DFT results

With PBEsol with the coupling to phonons, we obtain for Ti6C2O (P-31m, trigonal) a Sommerfeld coefficient γ of 32.70 mJ/(mol K²).
With r2SCAN, we obtain for Li2Se (lithium selenide) (Pnma, orthorhombic) a magnetic moment of 0.0 μB per atom.
With HSE06, we obtain for NaGaTeSe (Cc, monoclinic) a calculated least direct gap of 2.59 eV.
Calculations on K4GeSe4 (P-43n, cubic) with r2SCAN+rVV10 (remark: without LO-TO splitting) yield a highest zone-center phonon of 290 cm⁻¹.
Calculations on YBr4O(ClO2) (P-1, triclinic) with r2SCAN+rVV10 yield a magnetic moment of 0.0 μB per atom.
Calculations on scheelite-type rubidium periodate with DD-r2SCANH with spin-orbit coupling yield a calculated band gap of 7.1 eV.
Calculations on AlWO4 (aluminum tungsten oxide) (C2/m, monoclinic) with r2SCAN+U yield a formation energy of -2.7 eV per atom.
Calculations on AgNO3·H2O (C2, monoclinic) with HSE06 yield a calculated least direct gap of 4.10 eV.
With r2SCAN+rVV10, we obtain for Mg2Ga2Se5 (magnesium gallium selenide) (P-3m1, trigonal) a calculated Kane energy of the transition across the least direct gap of 0.82 eV and a calculated height of the onset of absorption above the band gap of 0.82 eV.
With r2SCAN, we obtain for Mo2AlSi3 (molybdenum aluminum silicide) (P4mm, tetragonal) a phonon-limited resistivity at 300 K of 35 μΩ cm.
Calculations on CsLiMoO4 (cesium lithium molybdate) (F-43m, cubic) with r2SCAN yield an electronic permittivity of 2.46, a lowest optical vibration at Γ of -72 cm⁻¹ and a highest vibration at Γ, with the longitudinal shift of 962 cm⁻¹. In the lab, it shows an electronic permittivity of 2.47 (from refractive indices by prism coupling, on a single crystal).
With HSE06, we obtain for Ar3Hg (P63/mmc, hexagonal) a calculated band gap of 3.7 eV.